DFT results

## Ta₃As₅ (Pmmm), at p = 8 GPa
DFT (PBE) results
volume: 16.4 Å³ per atom

## ZrTiN2 (R-3m), +2% biaxial strain in the (0001) plane
PET-OMat-S (machine-learned potential) results
volume: 11.2 Å³ per atom

## Ru₉Nb₂Ta (P4/mmm)
PET-MAD-S 1.6 (machine-learned potential) results
volume: 14.6 Å³ per atom

## Al₂Zn₂O₅ (P6₃/mmc), at p = 8 GPa
PBEsol+D3(BJ) results
volume: 9.7 Å³ per atom

## Bi3Sb5 (Cm), Cm order with 58% unlike pairs
PBE+D3(BJ) results
volume: 32.3 Å³ per atom

## wurtzite BeS (P63mc)
PET-OMat-S (machine-learned potential) results
volume: 14.5 Å³ per atom

## hexagonal cadmium sulfide
AM05 results
volume: 25.1 Å³ per atom
experimental value: volume = 25.12 Å³/atom (diffraction)

## Tl5RbCl5Br (Pmmm), -0.8% biaxial strain in the (001) plane
PET-OMat-S (machine-learned potential) results
volume: 35.6 Å³ per atom